How well do first-principles methods describe NdFe4As12 skutterudite?

Lattice constant a. Calculations give 8.353 Å with PBE. Measurements give 8.309 Å (X-ray diffraction).